With LDA, we obtain for a freestanding sheet of Al6Se5S an electron affinity of 4.0 eV. With PBEsol, we obtain for Sr2NbPbO6 in P4/mmm (at 12 GPa) a total density of states (TDOS) at E_F of 0.060 states/eV per atom. With r²SCAN, we obtain for ordered Ni2Sn0.5Ge0.5O4 in F-43m, #216 a highest spin magnetic moment among all atomic sites of 1.670 μB. With LAK, we obtain for Cd2HgZnTe4 in P3m1 (P3m1 order with 40% unlike pairs) a computed bandgap energy of 0.7 eV. With PBEsol+D3(BJ), we obtain for calcium sulfate in F-43m, #216 (+1% uniaxial strain along [111]) an electron band mass of 0.52 mₑ. Calculations on Eu4Fe3B6 in R-3m, #166 with PBE+U yield an E_f of -0.1 eV/atom. Calculations on K2PdC2 in P-3m1, #164 (-1.5% biaxial strain in the (10-10) plane) with WC (remark: doubtful) yield a hole effective mass (harmonic mean over directions) of 0.677 mₑ. Calculations on arsenopyrite-type RuSbS (+1.5% uniaxial strain along [010]) with PBE yield a hole effective mass (harmonic mean over directions) of 0.605 mₑ. When Pd (Fm-3m) is measured, the Debye temperature is 274 K (bulk value). When Pd (fcc, Fm-3m) is measured, the transverse speed of sound is 1900 m/s. With PBE, we obtain for hcp palladium a v_t (polycrystal) of 1.742 km/s and a θ_D from the mean sound velocity of 236.2 K. With PBEsol, we obtain for Cu4Cl3Br in P3m1 (-1.2% uniaxial strain along [1-100]) (remark: doubtful) a uniaxial stress (tension positive) of -0.434 GPa. With PET-OMat-S (machine-learned potential), we obtain for CoPtCu in I4mm, #107 a bulk elastic modulus of 181 GPa. Calculations on ScLuO3 in P3m1, #156 (+0.8% biaxial strain in the (0001) plane) with PBE yield a computed minimum direct band gap of 3.960 eV. Calculations on Ba3EuSi8 in Cmmm with PBEsol yield a V/N of 23 Å³/atom. With r²SCAN, we obtain for La3RuAl2O9 in P4/mmm a density of electronic states g(E) within roughly 0.4 eV on either side of the Fermi level of 0.182 states/eV per atom. With PBEsol, we obtain for anti-K2NiF4-type Ca4As2O (+2% uniaxial strain along [001], other dimensions held) an electron band mass of 0.26 mₑ. With WC, we obtain for a freestanding sheet of ReSSe a total density of states (TDOS) at E_F of 0.483 states/eV per atom. Calculations on thortveitite-type Cd2As2O7 in C2/m with PBE0@PBE yield a computed bandgap energy of 4.1 eV. With r²SCAN, we obtain for a sheet of WMoO6 (remark: doubtful) an electron affinity of 7.6 eV. With PET-OMat-S (machine-learned potential), we obtain for MoAl in Cmmm (+3% uniaxial strain along [100]) a V/N of 15 Å³/atom. Calculations on SbVCl4I4 in Pmmm, #47 (+4.5% shear strain between [100] and [001]) with LDA yield a density of electronic states g(E) within roughly 0.2 eV on either side of the Fermi level of 0.462 states/eV per atom, a spin polarisation of the electronic states near the Fermi level of 44.74 %, a highest spin magnetic moment among all atomic sites of 0.823 μB, an E_strained − E_unstrained of 3.531 meV per atom and a shear component of the stress tensor of 0.888 GPa. Calculations on ordered In0.875Ga0.125As0.125Sb0.875 in R3m, #160 (-2.4% uniaxial strain along [0001]) with PBE yield a V/N of 34 Å³/atom. With PBE, we obtain for TaNi2 in I4/mmm, #139 (at 9 GPa) a ρ_0λ within the basal plane of 12.10 10⁻¹⁶ Ω m² and a ρ_0λ along c of 14.92 10⁻¹⁶ Ω m². Measurements on ScAlO3 (Pnma) find a volume of 9.30 Å³/atom (diffraction). With PW91, we obtain for scandium aluminate in P4/mbm, #127 a V/N of 10 Å³/atom. Calculations on Bi2WO6 in Cmce with r²SCAN (remark: doubtful) yield a hole effective mass (harmonic mean over directions) of 1.912 mₑ. With HSE06@PBE, we obtain for Cs2TlGaCl3F3 in R3m, #160 a computed bandgap energy of 2.1 eV. With PBE, we obtain for BaSb2 in P21/m, #11 (+2.4% uniaxial strain along [001]) an E_strained − E_unstrained of 1.442 meV per atom and a uniaxial stress (tension positive) of 0.547 GPa. When unstrained SrSe (Fm-3m) is measured, the volume is 30.23 Å³/atom (diffraction). Calculations on rock-salt strontium selenide (-1.2% uniaxial strain along [001]) with PBEsol yield a V/N of 29 Å³/atom. Calculations on Fe3Co3Si2 in R3m, #160 (-4.5% biaxial strain in the (0001) plane) with LDA yield a highest spin magnetic moment among all atomic sites of 2.779 μB. Calculations on ordered Ti2Mg0.5Zn0.5S4 in F-43m, #216 with MACE-MPA-0 (machine-learned potential) yield a lowest zone-center optical phonon frequency (negative if imaginary) of 44.86 cm⁻¹. With PET-OMAD-S (machine-learned potential), we obtain for ordered Ge0.125Si0.875 in R3, #146 (-0.5% biaxial strain in the (0001) plane) a V/N of 18 Å³/atom. With PBE, we obtain for ordered GaAs0.6Sb0.4 in R3m, #160 (-0.5% biaxial strain in the (0001) plane) a strain component in the direction normal to (0001) of 0.228 %. With PBE, we obtain for LaAg in Pm-3m, #221 (on the lattice of LaHg) a density of electronic states g(E) within roughly 0.2 eV on either side of the Fermi level of 1.107 states/eV per atom and a mean Fermi velocity ⟨v_F⟩ of 4.246 10⁵ m/s.